As measured, unstrained Lu2C3N6 (R-3c) has a highest zone-centre phonon of 2080 cm⁻¹ (infrared). We ran DFT (r2SCAN) on Lu2C3N6 in No. 155 (+2.25% equibiaxial strain in (10-10), other strain components zero) (remark: without LO-TO splitting) and found that its highest optical phonon frequency at Γ is 2044 1/cm.
When rhombohedral Ni3C ((10-10) in-plane biaxial strain of -1%) is calculated with DFT (PBEsol), the N(E) within ~0.2 eV of EF is 0.645 states/eV per atom, the strain-induced change in total energy is 1.526 meV/atom and the mean in-plane normal stress in the tension-positive convention is -2.618 GPa.